{"formula": "BiSb3SeTe5", "sg": "Cm, no. 8", "case": "2D sheet, 2-layer slab", "xc": "HSE06@PBE", "calculated E_gap [eV]": 0.57}
{"formula": "GaAlAs2", "sg": "P3m1", "case": "(11-20) surface, 4.0 Å film", "xc": "HSE06@PBE", "calculated E_gap [eV]": 2.62}
{"formula": "Ir2SbAsS2(001) surface", "sg": "P21, no. 4", "case": "5.9 Å thick film", "xc": "HSE06@PBE", "calculated E_gap [eV]": 0.98}
{"formula": "MgPb3O4", "sg": "I4mm, no. 107", "xc": "DFT (r2SCAN)", "calculated E_gap [eV]": 2.48}
{"formula": "InGaO3", "sg": "R32, no. 155", "xc": "GW (G0W0@PBE)", "calculated E_gap [eV]": 3.01, "expt.": "InGaO3 (β-Ga2O3 type, C2/m): band gap = 3.3 eV (approximate)"}
{"formula": "WSiC2(11-20) surface", "sg": "P3m1, no. 156", "case": "9.3 Å thick film", "xc": "optB86b-vdW", "calculated E_gap [eV]": 0.00}
{"formula": "MgSiN2(11-20) surface", "sg": "R3m, no. 160", "case": "9.2 Å thick film", "xc": "DFT (r2SCAN)", "calculated E_gap [eV]": 1.97, "expt.": "bulk MgSiN2 (wurtzite-type superstructure, orthorhombic, Pna21): band gap = 5.6 eV (powder, X-ray absorption and emission spectroscopy)"}
{"formula": "InSb3Se4Te2", "case": "2D sheet", "xc": "DFT (PBEsol)", "calculated E_gap [eV]": 0.51}
{"formula": "Sc2TiRu3", "sg": "P-3m1, no. 164", "xc": "DFT-LDA", "calculated E_gap [eV]": 0.00}
{"formula": "ordered Sn0.25Si0.5Ge0.25", "sg": "P3m1, no. 156", "xc": "DFT (PBEsol)", "calculated E_gap [eV]": 0.00}
{"formula": "LiAg3Br4", "sg": "C2/m", "case": "(010) surface, 10.2 Å film", "xc": "DFT (PBE)", "calculated E_gap [eV]": 1.31}
{"formula": "B2AlAsSb2", "sg": "P3m1", "case": "(11-20) surface, 7.6 Å film", "xc": "DFT (r2SCAN)", "calculated E_gap [eV]": 0.60}
{"formula": "BaPbSr2Sn4O12", "sg": "I4/mmm", "xc": "DFT (PBE)", "calculated E_gap [eV]": 0.85}
{"formula": "SnSi2O6", "sg": "C222, no. 21", "xc": "hybrid DFT (HSE06)", "calculated E_gap [eV]": 5.15}
{"formula": "Y3BiO4Se2", "sg": "Amm2, no. 38", "xc": "HSEsol", "calculated E_gap [eV]": 2.54}
{"formula": "Sc4YN5", "sg": "C2/m, no. 12", "xc": "hybrid DFT (HSE06)", "calculated E_gap [eV]": 0.96}
{"formula": "ordered Hf0.8Zr0.2S2", "sg": "C2/m, no. 12", "case": "2D sheet, number of layers: 1", "xc": "r2SCAN+rVV10", "calculated E_gap [eV]": 1.49}
{"formula": "In2AlSb2As", "sg": "P3m1, no. 156", "xc": "DFT (PBE)", "calculated E_gap [eV]": 0.00}
{"formula": "RbCuTe(100) surface", "sg": "P4/nmm, no. 129", "case": "7.1 Å thick film", "xc": "HSEsol", "calculated E_gap [eV]": 1.70}
{"formula": "Y2O2Se", "sg": "I4/mmm, no. 139", "xc": "HSE06@PBE", "calculated E_gap [eV]": 3.15}
{"formula": "ordered InSe0.5S0.5", "sg": "R3m, no. 160", "case": "2D sheet, number of layers: 1", "xc": "hybrid DFT (HSE06)", "calculated E_gap [eV]": 2.56}
{"formula": "Zr3Cu4Si2", "sg": "P-62m, no. 189", "xc": "WC", "calculated E_gap [eV]": 0.00}
{"formula": "Pb6S5Se(10-10) surface", "sg": "P-3m1, no. 164", "case": "7.4 Å thick film", "xc": "HSE06@PBE", "calculated E_gap [eV]": 1.55}
{"formula": "HfMoO5", "sg": "Pmc21, no. 26", "xc": "PBE+U", "calculated E_gap [eV]": 0.62}